DFT results

diamond (carbon), under uniaxial strain of +1.6% in the [001] direction; PET-OMat-S (machine-learned potential); direction-averaged lattice contribution to the thermal conductivity at 300 K 2057 W/m·K; κ_L (⊥ c, 300 K) 2043 W/m·K; lattice thermal conductivity κ_L along c at 300 K 2084 W/m·K; average lattice thermal conductivity of the isotopically pure crystal at 300 K 2923 W/m·K [observed: unstrained C (Fd-3m): thermal conductivity = 2400 W/(m K) (single crystal, 295 K); unstrained C (diamond, Fd-3m): thermal conductivity = 2000 W/(m K) (293 K), thermal conductivity = 2000 W/(m K) (type I)]
PdTi in P4/mmm; AM05; average volume per atom 14.9 Å3/atom [observed: PdTi (Pm-3m): volume = 16.08 Å³/atom (diffraction)]
NiPdSi4 in P4/mmm; r2SCAN meta-GGA; bulk elastic modulus 149 GPa
AlGaSb2 in R-3m; GGA-PBEsol; Debye temperature from elastic constants 202.2 K
α-copper gallium oxide, under uniaxial strain of +1.2% in the [0001] direction; PET-OMat-S+D3(BJ) (machine-learned potential); E(ε) − E(0) 2.057 meV/atom; longitudinal stress in uniaxial tension (+) or compression (−) 4.895 GPa
indium(III) phosphide (InP), under uniaxial strain of -1.5% in the [001] direction; revPBE; electron effective mass m* 0.03 m_0 [observed: unstrained InP (zincblende, F-43m): electron mass = 0.077 m_e (300 K)]
LiSe2Ti in P-3m1, lattice fixed to that of LiTiS2; GGA-PBEsol; average nearest-neighbor distance ⟨d_NN⟩ 2.480 angstrom; Se-site bond length averaged over the 6 nearest neighbours 2.487 angstrom
Cd2ZnSe3 in I-4m2; GGA-PBEsol (remark: doubtful); ⟨ε_∞⟩ 8.468; directionally averaged long-wavelength refractive index 2.910